DFT results

compound, space group, system, method, remark, result, measured
KInBr3, No. 146, -, PET-MAD-S 1.6+D3(BJ) (machine-learned potential), -, volume 34.8 A^3/atom, -
Rb2InBiCl6, No. 146, fixed K2InBiCl6 cell, mBJ, -, hole eff. mass (directional harmonic avg.) 0.379 m_e, -
Pd4In, No. 74, -, MACE-MPA-0 (machine-learned potential), -, enthalpy of formation -0.30 eV/atom, -
Rh3Te4, No. 166, -, rev-vdW-DF2, -, volume 22.9 A^3/atom, -
V2Co4PtGeSi4, I4mm, at 5 GPa, PBEsol+DMFT, -, max. long-lived d moment (PM state) 0.378 μ_B; largest instantaneous d-shell magnetic moment 1.868 μ_B; mass enhancement factor 1.405, -
beta-tin, No. 141, "+2.4% strain along [001], no Poisson relaxation", GGA-PBEsol, doubtful, elastic strain energy 3.792 meV atom⁻¹, -
Ir5Co, No. 12, spin spiral with a rotation angle of 120°, GGA-PBEsol, -, DOS within ~0.4 eV of E_F 1.195 states/eV per atom; maximum site-projected spin moment 0.072 μ_B, -
La3Y3P2As4, No. 5, "+3% strain along [010], no Poisson relaxation", v2-sregTM, -, DOS within ~0.4 eV of E_F 0.113 states/eV per atom, -
MgAg2GeTe4, No. 121, -, PBEsol+D3, doubtful: it includes the strain energy of another functional's geometry, enthalpy of formation -0.11 eV/atom, -
InAl2N2Sb, No. 8, -, PET-OMAD-S (machine-learned potential), without LO-TO splitting, highest-frequency Γ mode without LO–TO splitting 815 cm-1, -
Be3CdHg3S7, No. 160, [0001] axis strained uniaxially by -1%, GGA-PBEsol, -, m_e* 0.10 m_e, -
RuPd3Ge2Si2, P4mm, -, r2SCAN+SOC, -, DOS within ~0.2 eV of E_F 0.182 states/eV per atom; maximum site-projected spin moment 0.587 μ_B; max. abs. orbital moment on a single atom 0.019 μ_B, -
BeHgGe2P4, No. 82, -, PET-OMAD-S (machine-learned potential), -, softest optical mode frequency at q = 0 (negative if unstable) 75.01 cm-1, -
SrAuAs, No. 187, +2.4% equibiaxial strain in (0001), HSE03+SOC, -, volume 25.9 A^3/atom, -
Cu2AuTe6, No. 162, fixed Pd2AuTe6 cell, OFR2, -, DOS within ~0.2 eV of E_F 0.523 states/eV per atom, -
C4Br4S3, P-1, on the lattice of C4Cl4S3, r2SCAN+D3(BJ), -, calculated smallest valence-to-conduction band gap at the same k-point 1.526 eV, -
Zr2PtNi3In2, P-4m2, -, HSE06, -, bulk elastic modulus 157 GPa, -
KBiF6, R-3, -, HISS, -, m_e* 1.11 m_e, -
C24H16F4I2N2, No. 2, [010] axis strained uniaxially by +2.4%, rVV10, -, d_max from C to its first coordination shell 1.511 angstrom; avg. transverse strain ε_T -0.930 %, -
Y5Mo2O12, No. 12, "+3% strain along [100], no Poisson relaxation", GGA-PBEsol, -, net magnetic moment μ 0.05 Bohr magnetons per atom, -
Ti5Mo4Cu, No. 123, -, PET-OMat-S (machine-learned potential), -, softest optical mode frequency at q = 0 (negative if unstable) 10.87 cm-1, -
TaNb2SiC4, P3m1, P3m1 order with 30% unlike pairs, GGA-PBEsol, -, enthalpy of formation 0.08 eV/atom, -
Ba5Pt2Sn, No. 140, -, GGA-PBEsol, without LO-TO splitting, highest-frequency Γ mode without LO–TO splitting 109 cm-1, -
Sr3CaO4, Cmmm, -, MACE-MPA-0 (machine-learned potential), -, volume 16.7 A^3/atom, -
Ti6ZnGa, Pm-3, +1.5% biaxial strain in the (001) plane, SOGGA, -, DOS within ~0.2 eV of E_F 0.842 states/eV per atom; elastic strain energy 4.961 meV atom⁻¹; average in-plane stress (σ_xx + σ_yy)/2 (tensile > 0) 3.953 GPa, -
AlInSe3, R3m, -, rev-vdW-DF2, -, enthalpy of formation -0.64 eV/atom, -
L12 Pt3Ga, -, +6.75% shear deformation between [110] and [001], GGA-PBEsol, -, calculated E_g 0.00 eV, -
LaCoSiP, No. 129, -, r²SCAN, -, D_calc 5.622 g/cm3; average nearest-neighbor distance 2.442 angstrom; a 4.123 angstrom; lattice parameter c 8.928 angstrom; average of the 4 shortest interatomic distances from the Co site 2.280 angstrom, -
Y2Si2S7, C2/m, -, LDA, -, volume 22.6 A^3/atom, -
Ca2ScAgS4, No. 10, [100] axis strained uniaxially by +2.4%, HSE06, -, calculated E_g 1.55 eV, -
In2Al3P5, No. 160, +1.5% equibiaxial strain in (10-10), GGA-PBEsol, -, hole eff. mass (directional harmonic avg.) 0.288 m_e; elastic strain energy 4.534 meV atom⁻¹; average in-plane stress (σ_xx + σ_yy)/2 (tensile > 0) 2.158 GPa, -
half-Heusler MgCuSb, -, -, r²SCAN, -, volume 19.7 A^3/atom, volume = 19.55 Å³/atom (diffraction)